First-principles data

formula & space group & case & theory & remark & result & lab value \\
\hline
Mo3RuCN & Imm2 & +0.5% uniaxial strain along [100] & r2SCAN meta-GGA & - & lattice constant a 4.187 Å; lattice constant b 4.184 Å; lattice constant c 8.254 Å; density 9.532 g/cm³; mean distance to the nearest neighbour 2.097 Å; shortest distance from Ru to its first shell of neighbours 2.108 Å & - \\
Ge$_{10}$Sn$_3$SiC$_2$ & No. 8 & +2.4% uniaxial strain along [010] & r2SCAN meta-GGA & - & lattice constant a 13.52 Å; lattice constant b 8.022 Å; lattice constant c 7.872 Å; density 5.402 g/cm³; mean distance to the nearest neighbour 2.269 Å; shortest distance from Si to its first shell of neighbours 2.022 Å & - \\
SC16 GaAs & Pa-3 & - & r2SCAN meta-GGA & - & lattice constant a 6.961 Å; density 5.696 g/cm³; mean distance to the nearest neighbour 2.413 Å; shortest distance from Ga to its first shell of neighbours 2.413 Å; longest distance from Ga to its first shell of neighbours 2.512 Å & GaAs (F-43m): density = 5.32 g/cm³ (semi-insulating) \\
InAl$_3$AsSb$_3$ & No. 38 & - & r2SCAN meta-GGA & - & lattice constant a 4.363 Å; lattice constant b 8.687 Å; lattice constant c 12.31 Å; density 4.528 g/cm³; mean distance to the nearest neighbour 2.592 Å & - \\
Ta2WSnS8 & Cm & - & r²SCAN+D3(BJ) & - & lattice constant a 25.04 Å; lattice constant b 3.359 Å; lattice constant c 5.848 Å; density 6.389 g/cm³; mean distance to the nearest neighbour 2.456 Å; β of the conventional cell 103.3 ° & - \\
MgCu$_2$O$_3$ & No. 59 & - & r2SCAN meta-GGA & - & lattice constant a 4.027 Å; lattice constant b 9.330 Å; lattice constant c 3.163 Å; density 5.573 g/cm³; mean distance to the nearest neighbour 1.935 Å; shortest distance from Cu to its first shell of neighbours 1.904 Å & a = 4, b = 9.35, c = 3.19 Å (diffraction, on the paper's own axes) \\
Ni$_6$Pd$_2$Sn$_3$Sb & No. 25 & - & DFT (PBEsol) & - & lattice constant a 4.300 Å; lattice constant b 5.055 Å; lattice constant c 8.739 Å; density 9.117 g/cm³; mean distance to the nearest neighbour 2.539 Å & - \\
VSe & No. 194 & +2% biaxial strain in the (0001) plane & r2SCAN meta-GGA & not the ground state & lattice constant a 3.865 Å; lattice constant c 6.111 Å; density 5.459 g/cm³; mean distance to the nearest neighbour 2.704 Å; shortest distance from V to its first shell of neighbours 2.704 Å; longest distance from V to its first shell of neighbours 3.055 Å & unstrained VSe (NiAs type, P63/mmc): a = 3.66, c = 5.95 Å \\